Simulation summary

We ran HSE06 on vacancy-ordered double perovskite Cs2SnBr6 and found that its mean atomic volume is 38 Å3/atom.

We ran LDA on In2Al2N3As [Cmm2, no. 35] (at a pressure of 1.5 GPa) and found that its mean atomic volume is 15 Å3/atom.

We ran optB88-vdW on AgInTe2 [C2] and found that its mean atomic volume is 36 Å3/atom. When AgInTe2 (I-42d) is measured, the volume is 33.02 Å³/atom (diffraction).

When RuCuIn [P4/nmm, no. 129] is calculated with MS-B86bl, the mean atomic volume is 15 Å3/atom.